thortveitite (Sc2Si2O7) (space group C2/m)
functional: r²SCAN
lattice thermal conductivity along a at 300 K by the Boltzmann equation in r2SCAN: 9.82 W/(m K)
lattice thermal conductivity along b at 300 K by the Boltzmann equation in r2SCAN: 8.97 W/(m K)
lattice thermal conductivity along c at 300 K by the Boltzmann equation in r2SCAN: 9.84 W/(m K)
free path beyond which half of the heat is carried at 300 K by the Boltzmann equation in r2SCAN: 36.7 nm
mean lattice thermal conductivity with one isotope of each element at 300 K by the Boltzmann equation in r2SCAN: 9.56 W/(m K)
share of the heat-carrying phonons' scattering that is by four-phonon collisions at 300 K by the Boltzmann equation in r2SCAN: 16.0 %
observed: thermal conductivity = 9.3 W/(m K) (polycrystal, 295 K, steady-state thermoreflectance)

Mg2Zn3SeS4 (space group I-4m2)
functional: r²SCAN
lattice thermal conductivity along a at 300 K by the Boltzmann equation in r2SCAN: 15.84 W/(m K)
lattice thermal conductivity along b at 300 K by the Boltzmann equation in r2SCAN: 15.84 W/(m K)
lattice thermal conductivity along c at 300 K by the Boltzmann equation in r2SCAN: 8.64 W/(m K)
free path beyond which half of the heat is carried at 300 K by the Boltzmann equation in r2SCAN: 112.2 nm
mean lattice thermal conductivity with one isotope of each element at 300 K by the Boltzmann equation in r2SCAN: 14.13 W/(m K)
share of the heat-carrying phonons' scattering that is by four-phonon collisions at 300 K by the Boltzmann equation in r2SCAN: 11.8 %

ZrRhBi (space group F-43m)
functional: r²SCAN
lattice thermal conductivity along a at 300 K by the Boltzmann equation in r2SCAN: 12.85 W/(m K)
lattice thermal conductivity along b at 300 K by the Boltzmann equation in r2SCAN: 12.85 W/(m K)
lattice thermal conductivity along c at 300 K by the Boltzmann equation in r2SCAN: 12.85 W/(m K)
free path beyond which half of the heat is carried at 300 K by the Boltzmann equation in r2SCAN: 87.6 nm
mean lattice thermal conductivity with one isotope of each element at 300 K by the Boltzmann equation in r2SCAN: 12.98 W/(m K)
share of the heat-carrying phonons' scattering that is by four-phonon collisions at 300 K by the Boltzmann equation in r2SCAN: 3.5 %

half-Heusler TiPdSn (space group F-43m)
functional: r²SCAN
lattice thermal conductivity along a at 300 K by the Boltzmann equation in r2SCAN: 14.55 W/(m K)
lattice thermal conductivity along b at 300 K by the Boltzmann equation in r2SCAN: 14.55 W/(m K)
lattice thermal conductivity along c at 300 K by the Boltzmann equation in r2SCAN: 14.55 W/(m K)
free path beyond which half of the heat is carried at 300 K by the Boltzmann equation in r2SCAN: 95.0 nm
mean lattice thermal conductivity with one isotope of each element at 300 K by the Boltzmann equation in r2SCAN: 15.20 W/(m K)
share of the heat-carrying phonons' scattering that is by four-phonon collisions in r2SCAN at 300 K: 4.69 %